compound & space group & case & theory & remark & volume [Å^3/atom] & experiment \\
\hline
Bi₄HgZnRb₄Cs₄ & No. 12 & at 0.5 GPa & GGA-PBEsol & - & 50 & - \\
Ru₂ScZr₂Mg & No. 107 & - & r²SCAN & - & 19 & - \\
PbSrOSe₂ & No. 62 & - & GGA-PBEsol & - & 24 & - \\
In4Ga2Se5S & P3m1 & -1.2% uniaxial strain along [1-100] & HSE06+D3 & - & 27 & - \\
Sc2InGaN4 & Ima2 & - & r²SCAN & - & 14 & - \\
C₄H₄Cl₂ & No. 2 & at 1.5 GPa & rVV10 & - & 12 & - \\
L10 PdFe & - & - & GGA-PBEsol & - & 13 & - \\
CdNb₂Ti & No. 131 & - & GGA-PBEsol & - & 18 & - \\
LaGaAsBi & No. 20 & - & r²SCAN & - & 27 & - \\
SnAg₄GeSe₂Te₄ & No. 8 & - & r²SCAN & - & 30 & - \\
MgGaAlSe2TeS & P1 & P1 order with 67% unlike pairs & GGA-PBEsol & - & 26 & - \\
B11 AgTi & No. 129 & uniaxially strained by +0.8% along [110] & HSE06 & - & 17 & unstrained AgTi (P4/mmm): volume = 17.17 Å³/atom (diffraction) \\
ZnPbTe₂ & No. 166 & at 1.5 GPa & GGA-PBEsol & - & 27 & - \\
tetragonal zircon BiVO4 & I41/amd & +0.8% biaxial strain in the (100) plane & GGA-PBEsol & - & 14 & unstrained BiVO4 (I41/amd): volume = 14.63 Å³/atom (diffraction) \\
α-tetrathiafulvalene (C₆H₄S₄) & No. 14 & at 8 GPa & rVV10 & - & 11 & C6H4S4 (P21/c) at ambient pressure: volume = 13.85 Å³/atom (98 K, diffraction) \\
Ba2PtFeZn6 & Fm-3m & - & GGA-PBEsol & - & 22 & - \\
karrooite (MgTi2O5) & Cmcm & +1.6% biaxial strain in the (010) plane & r²SCAN & - & 12 & unstrained MgTi2O5 (Cmcm): volume = 11.37 Å³/atom (diffraction) \\
Pd₉MnTa₂ & No. 139 & ordered I4/mmm structure with 67% unlike-atom pairs & PET-OMat-S (machine-learned potential) & not the ground state & 16 & - \\
RuAsSe & P21 & +1% biaxial strain in the (001) plane & r²SCAN & - & 18 & - \\
GaAl₂Ni₃Zr₃ & No. 38 & - & MACE-MPA-0 (machine-learned potential) & - & 16 & - \\
AlGaIn₂N₄ & No. 38 & - & GFN1-xTB (tight binding) & - & 15 & - \\
AmP & No. 225 & - & r²SCAN & - & 24 & volume = 23.29 Å³/atom (diffraction) \\
InCuAu₂ & No. 123 & - & GGA-PBEsol & - & 17 & - \\
Al₇N₂P₅ & No. 119 & - & LAK & - & 17 & - \\
kotulskite (PdTe) & - & - & SevenNet-l3i5 (machine-learned potential) & - & 22 & volume = 21.17 Å³/atom (diffraction) \\
chalcopyrite CdGeP₂ & - & biaxial ε∥ = +4.5%, (001) plane & GGA-PBEsol & - & 23 & unstrained CdGeP2 (I-42d): volume = 22.15 Å³/atom (diffraction) \\
InTi₃ & No. 123 & - & r2SCAN+SOC & - & 18 & - \\
1T-ZrTe₂ & - & uniaxially strained by -2% along [11-20] & rev-vdW-DF2 & - & 30 & - \\
ZnMgHg₂Se₄ & No. 39 & - & GGA-PBEsol & - & 26 & - \\
Mn2SbBi & R-3m & - & PET-OMat-S (machine-learned potential) & - & 23 & - \\
CuLaOSe & No. 129 & - & GGA-PBEsol & - & 17 & volume = 18.19 Å³/atom (diffraction) \\
Ti₃O & No. 155 & at 4 GPa & GGA-PBEsol & - & 13 & Ti3O (P-31c) at ambient pressure: volume = 13.72 Å³/atom (diffraction) \\